Computed values

1. Cd3STe2 (I-4m2): DFT (PBE) calculated density 5.304 g/cc, average nearest-neighbor distance 2.735 angstrom, cell length a 4.530 angstrom, unit-cell edge length c 19.05 angstrom, ⟨d⟩ from the Cd site to its 4 NNs 2.770 angstrom
2. PdFe (P4/mmm), on the lattice of NiFe: BLYP magnetization M 0.63 μB per atom; vs expt.: unstrained PdFe (CuAu type, P4/mmm): saturation moment per atom 1.53 μB (0 K, ordered state)
3. NbC (R3m): DFT (PBEsol) calculated density 6.329 g/cc, average nearest-neighbor distance 2.067 angstrom, cell length a 3.431 angstrom, unit-cell edge length c 56.69 angstrom, ⟨d⟩ from the Nb site to its 4 NNs 2.077 angstrom; vs expt.: NbC (Fm-3m): density 7.78 g/cm³ (theoretical density)
4. CsKMgSe2 (P-4m2): GW (G0W0 from LDA) theoretical Eg^dir 2.888 eV
5. InAlO3 (R32), +1.5% uniaxial strain along [1-100]: DFT (LDA) volume 10.4 Å³/atom
6. ZnAl2O4 spinel (Fd-3m): DFT (LDA) volume 9.2 Å³/atom; vs expt.: volume 9.44 Å³/atom (diffraction)
7. Na2NbAsO6 (R32): DFT (PBE) volume 15.1 Å³/atom
8. BaPbHf2O6 (Pmm2), uniaxial [001] strain of +2.4%: SCAN CBM effective mass 0.99 m_e